Computed values

GaAlP2 (No. 156) | MACE-MPA-0 (machine-learned potential) | cell volume per atom: 20.9 Å³/atom
Au3In4Sn2 (No. 156) | r2SCAN | cell volume per atom: 24.2 Å³/atom
NaNbS2 (P63/mmc), -3% biaxial strain in the (10-10) plane | PBE | cell volume per atom: 17.3 Å³/atom [measured: unstrained NaNbS2 (P63/mmc): volume 17.81 Å³/atom (diffraction)]
Ga3P2As (P3m1), +1.6% biaxial strain in the (0001) plane | PBEsol | cell volume per atom: 21.4 Å³/atom